At the HSE06 level, trigonal Mg6Pd5HfBr36 (No. 150) shows a calculated E_gap of 2.1 eV.

According to r²SCAN+rVV10, monoclinic Sr3GeI2 (No. 12) has a calculated E_gap of 0.6 eV.

At the HSEsol level, tetragonal Mg27Cd8SnTe36 (No. 115) shows a calculated E_gap of 1.6 eV.

According to DD-RSH-CAM with spin-orbit coupling, MgCdAlSi2N5 (P21) has a calculated E_gap of 4.6 eV.

At the r²SCANh level, monoclinic V2W4O17 (No. 12) shows a calculated E_gap of 3.1 eV.

According to HSE06, cubic Cu(N2)(PF6) (No. 198) has a calculated E_gap of 5.8 eV.

As measured, RuAs2 (Pnnm) has a band gap of 0.69 eV (powder, temperature-dependent resistivity). At the r²SCAN level, marcasite-type RuAs2 (Pnnm) shows a calculated E_gap of 0.6 eV.

According to HSE06, orthorhombic LiTiSiO4 (No. 63) has a calculated E_gap of 3.0 eV.

According to DD-r²SCANH with spin-orbit coupling, trigonal Mg2GeSe3 (No. 164) has a calculated E_gap of 1.7 eV.

According to r²SCAN+rVV10, monoclinic Ba2AuI3 (No. 11) has a calculated E_gap of 1.8 eV.

At the HSE06 level, tetragonal KGaTe2 (No. 140) shows a calculated E_gap of 1.5 eV.

At the BEEF-vdW level, orthorhombic Zr3Co (No. 62) shows a calculated E_gap of 0.0 eV.

According to r²SCAN+U, Lu2CrO6 (P21/m) has a calculated E_gap of 1.9 eV.

According to HSE06, trigonal K2Na4Ca18O21 (No. 164) has a calculated E_gap of 0.0 eV.

At the HSE06 level, Li4TiO4 (Cmcm) shows a calculated E_gap of 6.6 eV.

At the HSEsol level, cubic Sn16OTe15 (No. 229) shows a calculated E_gap of 0.0 eV.